compound	symmetry	case	experimental value	theory	remark	conduction-band effective mass [mₑ]
R-diniobium pentoxide	C2/m	+1.5% biaxial strain in the (100) plane	unstrained Nb2O5 (phase not stated): electron mass = 3 m_e (density-of-states)	DFT-LDA	-	0.74
Zn3Y2O6	R3m	-	-	r²SCAN	-	0.33
RaMgAsH	P3m1	-	-	SCAN+rVV10	-	0.33
Ga2Al2P3Sb	Cm	-	-	GAM	doubtful	0.19
C12H4F4Cl2Se2	P-1	-1.5% uniaxial strain along [010]	-	rVV10	doubtful	5.56
AuPF6	F-43m	-	-	GGA-PBEsol	-	0.56
PtSi2O4	P21/c	-	-	r²SCAN+rVV10	-	0.67
Pb4GeS2Se3	R-3m	-	-	HSE	doubtful	0.15
BiMoN3	Ama2	-1% uniaxial strain along [100]	-	SCAN	-	0.43
1T-hafnium(IV) sulfide	P-3m1	-1% uniaxial strain along [0001]	-	HSE06+D3	-	0.59
C24H16N2	P21/c	-	-	HSE06+D3(BJ)	-	3.55
wurtzite ZnS	P63mc	+1.2% shear strain between [1-100] and [11-20]	unstrained ZnS (P63mc): electron mass = 0.28 m_e (experimental value quoted from Madelung's 1992 compilation)	r²SCAN	-	0.20
Sr2Pb4O4BrCl3	P1	-3% biaxial strain in the (001) plane, other dimensions held	-	r²SCAN+rVV10	-	0.57
LaScO2Se	Cmcm	-	-	r²SCAN	doubtful	0.66
Rb2KAu3Bi2	R-3m	+4.5% shear strain between [0001] and [11-20]	-	HSE	-	0.38
Cs2PbF2Br4	I4/mmm	-	-	SCAN	-	0.63
InGa2Al3P6	P3m1	-	-	WC	doubtful	0.19
CuAgSc2S3Te	Cm	on the lattice of CuAgAl2S3Te	-	vdW-DF	-	0.69
Pb3CdS4	Imma	-	-	GGA-PBEsol	doubtful	0.25
BaTi2O5 (BT2)	C2/m	at 4 GPa	-	r²SCAN	-	0.90
In5Ga3Se7S	P3m1	-	-	rev-vdW-DF2	-	0.09
BaCu2TiS4	I222	at 1.5 GPa	-	AM05	-	0.74
Ruddlesden-Popper distrontium stannate	I4/mmm	at 6 GPa	-	MVS	-	0.38
Cd4MgSe5	I-4	-	-	HSE	-	0.14
Cu2HgSiS4	I-42m	at 8 GPa	-	GGA-PBEsol	-	0.17
C10H8N2S2	P21/c	at 2 GPa	-	r²SCAN+D3(BJ)	-	1.23
CTe2	Pbcn	at 1 GPa	-	GLLB-SC	doubtful	0.56
KVSe2	P63/mmc	-	-	DFT-LDA	-	0.99
SiH8	I-4m2	at 0.5 GPa	-	GLLB-SC	doubtful	1.15
Cs2GeBr3Cl2I	Cm	-	-	HSE	-	0.39
Ge2N2O	Cmc21	+1% uniaxial strain along [010]	-	DFT-LDA	-	0.35
C2H18CdN2O12S2	P-1	-0.8% biaxial strain in the (001) plane	-	rVV10	-	0.81